Simulation summary

Q: What does DFT (r2SCAN) give for the (101) surface of DyCoSi (space group Pnma)?
A: The surface formation energy is 1.2 J m-2.

Task: estimate the hybrid DFT (HSE06) result for LuOF (space group F-43m).
Answer: ΔH_f -3.9 eV/atom

Q: What does r²SCAN+rVV10 give for a γ-diindium trisulfide(0001) slab (space group P-3m1, #164)?
A: The surface formation energy is 0.1 J m-2.

Q: What does DFT (r2SCAN) give for brannerite-type ZnV2O6 (space group C2/m)?
A: The volume is 11 Å^3/atom.
When ZnV2O6 (C2) is measured, the volume is 11.07 Å³/atom (diffraction).

Task: estimate the DFT-PBEsol result for 30 µm of 2H-AlN, doped to 2e15 cm⁻³.
Answer: mixing energy relative to the binary end members 0.0 meV/atom

Task: estimate the an optimally tuned hybrid (PBE-based, with a spin-orbit correction) result for half-Heusler ZrRhSb.
Answer: theoretical direct–fundamental bandgap difference (optimally tuned hybrid functional) 0.91 eV

Q: What does DFT-PBE give for KSc4Ru2Te (space group Cmcm)?
A: The ΔH_f is -0.7 eV/atom.

Task: estimate the DFT (r2SCAN) result for the (10-14) surface of RaThN2 (space group R-3m).
Answer: surface formation energy 0.4 J m-2

Q: What does our DFT code (PBEsol) give for MoS2: monolayer MoS2 with 2 C and 2 H added, and 2 S removed, structure 4b894f?
A: The energy relative to the starting structure is -0.26 eV.

Q: What does optB86b-vdW give for Mo2CCl2 (space group R-3m, #166)?
A: The D_calc is 5.58 g/cm3 and the DOS at E_F is 0.277 per eV per atom.

Task: estimate the hybrid DFT (HSE06) result for fluorite cadmium difluoride (space group Fm-3m, #225).
Answer: theoretical E_g^dir 5.80 eV and bandgap calculated with spin–orbit coupling (SOC) 5.20 eV
In the lab, it shows a smallest direct gap of 8.4 eV and a band gap of 8.0 eV (cubic fluorite).

Q: What does VASP (PBEsol with hybrid band edges) give for GaAs with 10^17.05 magnesium dopant atoms per cubic centimetre, synthesized at 800 °C with the anion share set to 0.7?
A: The log₁₀ of the valence-band hole concentration in cm⁻³ is 17.02, the log10 of the compensating charge density in e/cm³ is 15.17 and the supersaturation in energy terms is -0.716 eV.